We ran PET-OMat-S (machine-learned potential) on orthorhombic IrCu2Al3 (Cmmm) and found that its volume is 13.4 Å³/atom. Experiment gives RbNbO3 (P-1) a volume of 17.24 Å³/atom (diffraction). When tetragonal rubidium niobate (P4mm) is calculated with PBEsol, the volume is 16.0 Å³/atom. When monoclinic AuInTe4 (C2/m) is calculated with PET-OMat-S (machine-learned potential), the volume is 30.9 Å³/atom. When cubic BaCaTiSnO6 (F-43m) is calculated with PBEsol, the volume is 12.7 Å³/atom. We ran PBEsol on hexagonal NbRuSi (P-6m2) and found that its volume is 14.6 Å³/atom. Measurements on unstrained WO3 (P4/ncc) find a volume of 13.74 Å³/atom (diffraction). We ran PET-OMAD-S (machine-learned potential) on tetragonal tungsten trioxide (P4/ncc) (under uniaxial strain of -3% in the [110] direction) and found that its volume is 13.2 Å³/atom. We ran r²SCAN on NbP (R3m) and found that its volume is 16.2 Å³/atom. We ran HISS on tetragonal NbCoGa2 (P4/mmm) and found that its volume is 14.2 Å³/atom. When tetragonal KAuC2 (P4/mmm) is calculated with PBEsol, the volume is 23.1 Å³/atom. We ran MACE-MPA-0 (machine-learned potential) on tetragonal V2NbMo (P4/mmm) and found that its volume is 15.2 Å³/atom. We ran AM05 on cubic BaSrNb2O6 (Fm-3m) (under 10 GPa pressure) and found that its volume is 12.7 Å³/atom. We ran GFN1-xTB (tight binding) on trigonal Zr3PtSe8 (P-3m1) (under 6 GPa pressure) (remark: doubtful: it relaxed to a cell whose proportions differ from the given one's by over 8%) and found that its volume is 20.7 Å³/atom. When rhombohedral Cd4Zn3S5Te2 (R3m) is calculated with PBEsol, the volume is 24.6 Å³/atom. We ran PBEsol on Zr4Ta4Ag3Au (I4mm) and found that its volume is 18.6 Å³/atom. We ran r²SCAN+rVV10+SOC on tetragonal Y2Al (I4/mcm) and found that its volume is 28.0 Å³/atom. We ran PBEsol on hexagonal La2ZnNiSb2 (P-6m2) and found that its volume is 24.0 Å³/atom. We ran HISS on CsLiGeF6 (P312) (-3% biaxial strain in the (0001) plane) and found that its volume is 16.2 Å³/atom. When orthorhombic CaMg3O4 (Cmmm) is calculated with rigid-ion Morse (force field), the volume is 10.6 Å³/atom. We ran r²SCAN on AuLiCuPSe4 (I-4) (+1% uniaxial strain along [001]) and found that its volume is 22.3 Å³/atom. When tetragonal DyTi2Co2 (I4/mmm) (under uniaxial strain of +1.5% in the [100] direction) is calculated with r²SCAN, the volume is 16.9 Å³/atom. We ran HSE06 on SrNi (P63/mmc) and found that its volume is 25.1 Å³/atom. When W5Ru3 (Cmmm) is calculated with optB88-vdW, the volume is 15.4 Å³/atom. When AgAlSe2 (I-42d) is measured, the volume is 23.83 Å³/atom (diffraction). We ran r²SCAN on tetragonal silver aluminum selenide (P4_2/m) and found that its volume is 29.9 Å³/atom. Measurements on unstrained MgV2O6 (C2/m) find a volume of 11.28 Å³/atom (diffraction). When monoclinic magnesium metavanadate (C2/m) ((010) in-plane biaxial strain of -2.4%) is calculated with PBEsol, the volume is 12.6 Å³/atom.